Computed values

Compound  Symmetry  System  Functional  Remark  Result  lab value
NiCu  Cmmm  at 9 GPa  WC  -  volume 10.5 A^3/atom  -
monoclinic Cu₂SnTe₃  Cc  -  DFT-r2SCAN  -  N(E) within ~0.4 eV of E_F 0.183 states/eV per atom  -
orthorhombic GeSiTi  Fdd2  1.5 GPa  DFT-PBE  -  volume 15.0 A^3/atom  -
trigonal ordered Ge₀.₈₇₅Si₀.₁₂₅  P3m1  -2.25% axial strain along [112̄0] at fixed cross-section  DFT-r2SCAN  -  frequency of the lowest Γ-point optical mode (negative values denote imaginary frequencies) 52.33 cm⁻¹  -
orthorhombic ordered PbS₀.₂₅Se₀.₇₅  Pmm2  space group Pmm2 prior to optimization  r2SCAN+rVV10  -  volume 28.4 A^3/atom  -
rock-salt NaCl  Fm-3m  -  HSE06@PBE  -  calculated bandgap energy 6.28 eV  band gap 8.5 eV (NaCl structure, approximate value)
trigonal Al₂InN₄Sc  P3m1  -1% isotropic strain within the (101̄0) plane  DFT-PBE  -  harmonic average of the effective mass of holes over crystal directions 0.830 mₑ; energy relative to the unstrained structure 2.304 meV per atom; mean biaxial stress (tension positive) -2.813 GPa  -
trigonal CMoN₂Nb₂  P3m1  -  SCAN  -  N(E) within ~0.2 eV of E_F 0.511 states/eV per atom  -
AlOCl (aluminium oxychloride)  -  atomically thin sheet  DFT-r2SCAN  -  EA 1.38 eV  -
cubic LaFeO₃ (lanthanum orthoferrite)  Pm3̄m  20 GPa  DFT-PBEsol  -  volume 10.1 A^3/atom  LaFeO3 (Pnma) at ambient pressure: volume 12.11 Å³/atom (diffraction)
monoclinic Ca₂HfO₆Ru  C2/m  constrained to the Sr₂HfRuO₆ lattice  DFT-PBE  -  mean nearest-neighbor separation 2.127 Å; average Ca-site bond length (12 nearest neighbors) 2.874 Å  -
orthorhombic BaHfO₆SrTi  Pmm2  -1.5% isotropic strain within the (001) plane  PET-MAD-S 1.6 (machine-learned potential)  -  volume 13.2 A^3/atom  -
rhombohedral MgMn₄S₆  R3̄  -2.4% isotropic strain within the (0001) plane  DFT-PBE  -  N(E) within ~0.4 eV of E_F 0.575 states/eV per atom; spin polarization near E_F -0.52 %; largest single-site spin moment (m_max) 3.021 μ_B  -
1T-hafnium diselenide  P3̄m1  +1.5% isotropic strain within the (0001) plane  optB88-vdW  -  energy relative to the unstrained structure 4.649 meV per atom; mean biaxial stress (tension positive) 1.931 GPa  -
monoclinic Al₃Cu₃Ni  Cm  -  PET-OMat-S (machine-learned potential)  without LO-TO splitting  top zone-centre optical mode 371 cm⁻¹  -
hexagonal ordered Si₀.₅Ge₀.₅  P6̄m2  +1.6% isotropic strain within the (101̄0) plane  GFN1-xTB (tight binding)  -  frequency of the lowest Γ-point optical mode (negative values denote imaginary frequencies) 49.00 cm⁻¹  -
cubic CaHfNaNbO₆  F4̄3m  -  DFT (LDA)  -  volume 12.6 A^3/atom  -
rutile TiO2  P42/mnm  at 2.5 GPa  DFT-PBE  without LO-TO splitting  top zone-centre optical mode 783 cm⁻¹  TiO2 (rutile, P42/mnm) at ambient pressure: highest zone-centre phonon 826 cm⁻¹ (single crystal, B2g mode)
LiF  Fm-3m  -  DFT-PBEsol  -  volume 8.0 A^3/atom  volume 8.17 Å³/atom (diffraction)
CoGaAl  F-43m  -  SevenNet-l3i5 (machine-learned potential)  -  formation energy -0.29 eV per atom  -
trigonal NbSe₃TeTi  P3m1  -0.75% isotropic strain within the (0001) plane  r2SCAN+rVV10  -  energy relative to the unstrained structure 1.622 meV per atom; mean biaxial stress (tension positive) -1.318 GPa  -
Sr2ZrO4  Pbam  +1% biaxial strain in the (010) plane, other dimensions held  DFT-PBE  -  harmonic average of the effective mass of holes over crystal directions 1.380 mₑ; energy relative to the unstrained structure 2.155 meV per atom; mean biaxial stress (tension positive) 2.489 GPa  -
h-BN  P63/mmc  +0.75% biaxial strain in the (0001) plane  rev-vdW-DF2  -  energy relative to the unstrained structure 3.190 meV per atom; mean biaxial stress (tension positive) 7.814 GPa  -
orthorhombic NbO₈Ti₃  Pmm2  +3% isotropic strain within the (100) plane  DFT-r2SCAN  -  N(E) within ~0.4 eV of E_F 0.509 states/eV per atom; energy relative to the unstrained structure 19.48 meV per atom; mean biaxial stress (tension positive) 5.864 GPa  -